Simulation summary

| crystal | symmetry | system | experiment | functional | E_f [eV atom⁻¹] |
|---|---|---|---|---|---|
| Mn8 Ti5 | Cm | - | - | r²SCAN | -0.08 |
| C1 Mo4 | Pmn21 | - | - | r²SCAN | 0.01 |
| tetragonal BaCu2S2 | - | - | - | r²SCAN | -1.11 |
| LaOsO4 | Cmc21 | - | - | HSE | -2.13 |
| O6 Sc3 Tm1 | R3 | - | - | r²SCAN | -3.85 |
| Co1 Li2 O2 | Ibca | - | - | r2SCAN+U | -1.72 |
| cotunnite-type MnF2 | Pnma | - | MnF2 (P42/mnm): formation enthalpy -190 kcal/mol (298 K) | r2SCAN+U | -2.90 |
| Bi2 Se3 | Fd-3m | - | Bi2 Se3 (R-3m): formation enthalpy -139.6 kJ/mol (powder, 298 K, EMF of concentration cells) | r2SCAN+D4 | -0.16 |
| Ag1 F2 | Cmce | - | Ag1 F2 (Pbca): formation enthalpy -86 kcal/mol, or -1.24 eV/atom (298 K) | r²SCAN | -1.33 |
| In1 Sb1 Sn3 | Cm | - | - | r2SCAN+rVV10 | 0.03 |
| Bi1 Ga3 O6 | P-3 | NM calculation | - | r2SCAN+rVV10 | -1.89 |
| B1 S3 Sb1 Se1 | P-1 | - | - | r2SCAN+rVV10 | -0.30 |